HSE06@PBE gives RbKS3 (Cmc21) a calculated band-gap energy of 2.39 eV.

DFT-LDA predicts that Y2Ga3N5 (Immm) has a calculated band-gap energy of 0.27 eV.

optB88-vdW gives zirconium niobium nitride (ZrNbN2) (I4_1/amd) (under biaxial strain of +3% in the (001) plane, other dimensions fixed) a calculated band-gap energy of 0.00 eV.

PBEsol+U gives copper gallium oxide (CuGaO2) (Cmc2_1) (remark: doubtful: so small a gap may close between the k-points) a calculated band-gap energy of 0.03 eV. Experiment gives CuGaO2 (Pna21) a band gap of 1.47 eV (powder, diffuse reflectance absorption edge).

WC gives the Co-Pt-Cu-Ni compound CoPtCuNi (P4mm) a calculated band-gap energy of 0.00 eV.

MS2 gives L12 Fe3Ni (fixed Fe3Pt cell) a calculated band-gap energy of 0.00 eV.

GFN1-xTB (tight binding) gives Ge3Si7 (R3m) (+3% biaxial strain in the (0001) plane, other dimensions held) a calculated band-gap energy of 0.29 eV. Experiment gives Si0.70Ge0.30 (alloy, amorphous) an optical gap of 1.5 eV (film, hydrogenated amorphous alloy).

HSE06 hybrid DFT gives GeSnO4 (Cmmm) a calculated band-gap energy of 2.45 eV.

TPSS predicts that InBN2 (Cm) ([010] axis strained by +3%, remaining dimensions unchanged) has a calculated band-gap energy of 0.18 eV.

GW (G0W0 from PBEsol) predicts that sapphire (Al2O3) has a calculated band-gap energy of 8.84 eV. Experimentally, it has a band gap of 8.8 eV.

GLLB-SC gives SnGe2Te3 (Cm) a calculated band-gap energy of 0.80 eV.

HSE06@PBE gives an ultrathin sheet of BiSbSeTe2 (+0.8% in-plane uniaxial strain perpendicular to the shortest lattice vector) (remark: doubtful: the k-points may have missed a band edge, or a crossing of bands) a calculated band-gap energy of 1.13 eV.

HSE06@PBE predicts that LuPO4 (P6_422) has a calculated band-gap energy of 7.19 eV. In the lab, LuPO4 (I41/amd) shows an optical gap of 8.6 eV (host exciton creation energy).

DFT (PBEsol) gives an ultrathin sheet of AsSbSTe2 a calculated band-gap energy of 0.85 eV.

DFT (PBEsol) gives α-AlF3 a calculated band-gap energy of 7.78 eV. As measured, it has a band gap of 11.0 eV (approximate value).

DFT (PBE) gives the Tb-Al compound Tb3Al (Pm-3m) ([111] axis strained by +2%, remaining dimensions unchanged) a calculated band-gap energy of 0.00 eV.

HSE06@PBE gives cadmium magnesium zinc oxide (CdMg2ZnO4) (Pm) ([010]–[001] shear strain: +2.25%) a calculated band-gap energy of 2.96 eV.

HSE06 hybrid DFT predicts that lanthanum yttrium scandium oxide (LaY2ScO6) (R3) has a calculated band-gap energy of 5.89 eV.

HSE06 hybrid DFT predicts that InGaSbBi (R3m) has a calculated band-gap energy of 0.00 eV.

DFT (PBE) gives titanium vanadium tungsten nitride (TiVW2N2) (C222_1) (-2% isotropic strain within the (001) plane) a calculated band-gap energy of 0.00 eV.

HSE06@PBE gives Ga3AlN4 (P-43m) (+0.8% biaxial strain in the (001) plane) a calculated band-gap energy of 3.54 eV. Experiment gives Al0.25Ga0.75N (alloy, amorphous) an optical gap of 4.1 eV (film, from transmission cutoff near 300 nm, UV-visible transmission).

PBE0 gives cubic BaZrO3 (Pm-3m) (+1% biaxial strain in the (110) plane) a calculated band-gap energy of 5.34 eV. Measurements on unstrained BaZrO3 (cubic perovskite, Pm-3m) find a band gap of 5.3 eV.

DFT (PBEsol) predicts that niobium tantalum silicide (NbTaSi2) (Pmm2) (-1% uniaxial deformation along [001]) has a calculated band-gap energy of 0.00 eV.

HSE06@PBE gives lead zirconium tin oxide (Pb2ZrSnO6) (R3m) ([0001] axis strained by -2.25%, remaining dimensions unchanged) a calculated band-gap energy of 4.43 eV.

DFT (PBEsol) gives magnesium zinc oxide (Mg3Zn5O8) (Cm) (-0.5% uniaxial deformation along [100]) a calculated band-gap energy of 1.45 eV.

PBE+D3 gives an ultrathin sheet of BiTeCl (uniaxial strain εxx = +1.6%, x ∥ shortest lattice vector) a calculated band-gap energy of 1.78 eV.

HSE06@PBE predicts that K2ClBr (R-3m) (+1.6% biaxial strain in the (0001) plane) has a calculated band-gap energy of 5.58 eV.

HSE06@PBE predicts that rutile GeO2 (-1.5% uniaxial deformation along [001]) has a calculated band-gap energy of 3.35 eV. In the lab, unstrained GeO2 (rutile, P42/mnm) shows a band gap of 4.68 eV.

DFT (PBEsol) predicts that strontium aluminum tin oxide (SrAl2SnO6) (R3) has a calculated band-gap energy of 2.06 eV.

DFT (PBE) predicts that Te2Ta2S9 (Fdd2) has a calculated band-gap energy of 0.90 eV.

DFT (PBE) predicts that Ta2NbCN2 (Imm2) (-2% biaxial strain in the (001) plane) has a calculated band-gap energy of 0.00 eV.

HSE06 hybrid DFT predicts that CrNbN2 (Fd-3m) has a calculated band-gap energy of 0.00 eV.